DFT results

orthorhombic Na2PdAs2 (Cmcm, #63) by PET-OMat-S (machine-learned potential) → volume 23.3 Å³ per atom
cubic ScTaFe2 (Fm-3m, #225) by PET-OMat-S (machine-learned potential) → volume 14.4 Å³ per atom
orthorhombic ordered W0.5Mo0.5Te2 (Pmn21, #31) by PBE+D3(BJ) → volume 24.5 Å³ per atom
monoclinic SrCaCd4Sb4 (C2/m, #12) by DFT (PBEsol) → volume 28.8 Å³ per atom
HfTiN2Br2 (P21/m) by PBE+D3(BJ) → volume 19.7 Å³ per atom
Sn7PbS2Se2Te4 (P1) by DFT (PBEsol) → volume 28.1 Å³ per atom
orthorhombic RuPtO4 (Cmmm, #65) by MACE-MPA-0 (machine-learned potential) → volume 11.1 Å³ per atom
rutile WO2 (P42/mnm) by DFT (PBEsol) → volume 11.0 Å³ per atom; vs measured: WO2 (P21/c): volume = 11.09 Å³/atom (diffraction)
Ge5STe4 (Cm) by DFT (LDA) → volume 24.0 Å³ per atom
orthorhombic BeZn2F6 (C222, #21) by DFT (r2SCAN) → volume 18.5 Å³ per atom
In3PAsSb (Cm) by DFT (r2SCAN) → volume 29.6 Å³ per atom
minrecordite CaZnC2O6 by MACE-MPA-0 (machine-learned potential) → volume 11.2 Å³ per atom
tetragonal Zn3STe2 (I-4m2, #119) by SevenNet-l3i5 (machine-learned potential) → volume 26.3 Å³ per atom
α-AuTi3 (Pm-3m, #221) by DFT (PBEsol) → volume 16.2 Å³ per atom; vs measured: volume = 17.83 Å³/atom (diffraction)
KZnF3 fluoroperovskite by DFT (PBE) → volume 14.1 Å³ per atom; vs measured: volume = 13.29 Å³/atom (diffraction)
orthorhombic SiO2 (Pna21, #33) by SevenNet-l3i5 (machine-learned potential) → volume 15.6 Å³ per atom; vs measured: SiO2 (P3221): volume = 12.57 Å³/atom (diffraction)
Ta4AsP3 (Cm) by DFT (PBE) → volume 16.3 Å³ per atom
SnGe2C3 (P3m1) by SevenNet-0 (machine-learned potential) → volume 13.7 Å³ per atom
monoclinic ordered RuGe0.5Si0.5 (P21, #4) by DFT (PBEsol) → volume 13.5 Å³ per atom
NiRuSi4 (P4/mmm) by PET-OMat-S (machine-learned potential) → volume 14.3 Å³ per atom
TaWMo (Fmm2) by DFT (PBEsol) → volume 16.1 Å³ per atom
tetragonal CoAg (P4/mmm, #123) by DFT (PBEsol) → volume 13.7 Å³ per atom
hexagonal PdNiSi (P-62m, #189) by DFT (r2SCAN) → volume 12.5 Å³ per atom
Pb3ZrSn2O9 (Cm) by MACE-MPA-0 (machine-learned potential) → volume 14.7 Å³ per atom